| Crystal | Symmetry | System | observed | Method | Remark | Result |
|---|---|---|---|---|---|---|
| WTiSiGe | Pmm2 | - | - | PET-MAD-S 1.6 (machine-learned potential) | - | bulk elastic modulus 148 GPa |
| Fe<sub>3</sub>Co<sub>2</sub> | I4/mmm | - | - | DFT (PBEsol) | - | density of states N(E) averaged over approximately E<sub>F</sub> ± 0.2 eV 0.707 states/eV per atom; spin polarisation of the electronic states near the Fermi level -56.63 %; highest spin moment of any atom 2.696 μB |
| ordered W<sub>0.5</sub>Mo<sub>0.5</sub>Se<sub>2</sub> | P-6m2 | under biaxial strain of -0.8% in the (0001) plane | - | DFT-LDA | - | hole conductivity effective mass (directional harmonic mean) 0.950 m0; elastic strain energy 2.112 meV per atom; half-trace of the in-plane stress tensor (compression negative) -1.992 GPa |
| ordered In<sub>0.4</sub>Sc<sub>0.6</sub>N | C2/m | in the unit cell of Y<sub>2</sub>Sc<sub>3</sub>N<sub>5</sub> | - | r2SCAN meta-GGA | - | theoretical smallest direct gap 2.053 eV |
| L10 IrV | - | - | volume = 14.00 Å³/atom (diffraction) | PW91 | - | V/N 13.9 Å³ per atom |
| BaMnGe | P4/nmm | -1.6% biaxial strain in the (001) plane | unstrained BaMnGe (P4/nmm): volume = 26.93 Å³/atom (diffraction) | CHGNet 0.3.0 (machine-learned potential) | - | V/N 30.2 Å³ per atom |
| PbGe<sub>3</sub> | P6<sub>3</sub>mc | in the unit cell of SnGe<sub>3</sub> | - | DFT (PBEsol) | - | ⟨d<sub>NN</sub>⟩ 2.497 Å; average Pb-site bond length (4 nearest neighbors) 2.630 Å |
| B1 MgO | - | - | volume = 9.35 Å³/atom (300 K, diffraction) | PET-MAD-S 1.6 (machine-learned potential) | - | V/N 9.3 Å³ per atom |
| ordered Mg<sub>0.5</sub>Zn<sub>0.5</sub>S<sub>0.5</sub>Se<sub>0.5</sub> | Pmm2 | - | - | DFT (PBE) | - | average electron effective mass 0.18 m0 |
| LaLuO<sub>2</sub>S | P3m1 | under biaxial strain of +0.75% in the (0001) plane | - | SevenNet-l3i5 (machine-learned potential) | without LO-TO splitting | highest-frequency Γ mode without LO–TO splitting 681 cm^-1 |
| Li<sub>2</sub>PtH<sub>4</sub> | I4/mmm | - | - | HSE06@PBE | - | theoretical smallest direct gap 3.299 eV |
| CrTiCN | Cm | - | - | DFT (PBE) | - | V/N 9.4 Å³ per atom |
| Cd3SSeTe | P3m1 | - | - | DFT (PBEsol) | - | bulk elastic modulus 50 GPa |
| Hg2SSe | P-4m2 | - | - | rev-vdW-DF2 | - | V/N 28.7 Å³ per atom |
| Pd<sub>3</sub>Nb<sub>2</sub>S<sub>8</sub> | Pbam | - | - | DFT (PBE) | - | average electron effective mass 0.82 m0 |
| AlNbTe<sub>2</sub> | P-3m1 | - | - | DFT (PBEsol) | - | density of states N(E) averaged over approximately E<sub>F</sub> ± 0.2 eV 0.385 states/eV per atom; average band velocity magnitude at E<sub>F</sub> 3.749 10⁵ m/s |
| zinc blende BAs | - | under biaxial strain of -1.6% in the (001) plane | - | DFT (PBEsol) | - | elastic strain energy 7.495 meV per atom; half-trace of the in-plane stress tensor (compression negative) -5.319 GPa |
| NbNiSi<sub>4</sub> | F222 | - | - | DFT (PBE) | - | lattice parameter a 4.609 Å; lattice constant b 8.071 Å; unit-cell edge length c 8.964 Å; volumetric mass density 5.258 g/cc; ⟨d<sub>NN</sub>⟩ 2.601 Å; min. Si–1NN distance 2.594 Å |
| ilmenite-type ZnSnO<sub>3</sub> | R-3 | - | - | DFT (PBE) | - | V/N 11.9 Å³ per atom |
| BaAg<sub>2</sub>Se<sub>2</sub> | P-3m1 | - | - | DFT (PBE) | - | theoretical smallest direct gap 0.460 eV |
| Li<sub>2</sub>SnF<sub>6</sub> | P-31m | - | - | DFT (PBE) | - | isotropic shear modulus μ (Hill approximation) 32.97 GPa; Young's modulus (Voigt–Reuss–Hill average) 82.36 GPa; second-order elastic constant C<sub>11</sub> 91.25 GPa; second-order elastic constant C<sub>12</sub> 28.02 GPa; second-order elastic constant C<sub>13</sub> 37.25 GPa |
| ordered Sn<sub>0.5</sub>Si<sub>0.5</sub>O<sub>2</sub> | P2 | - | - | MACE-MPA-0 (machine-learned potential) | - | frequency of the lowest Γ-point optical mode (negative values denote imaginary frequencies) 59.06 cm^-1 |
| Sr<sub>2</sub>FeWO<sub>6</sub> | Fm-3m | - | Sr2FeWO6 (P21/c): ordered moment = 3.86 μB (for Fe, 10 K, neutron powder diffraction) | DFT (PBEsol) | - | density of states N(E) averaged over approximately E<sub>F</sub> ± 0.2 eV 0.197 states/eV per atom; spin polarisation of the electronic states near the Fermi level -99.99 %; highest spin moment of any atom 3.662 μB |
| InGaO<sub>3</sub> | R3c | - | InGaO3 (P63/mmc): volume = 11.42 Å³/atom (diffraction) | DFT (PBEsol) | - | V/N 11.1 Å³ per atom |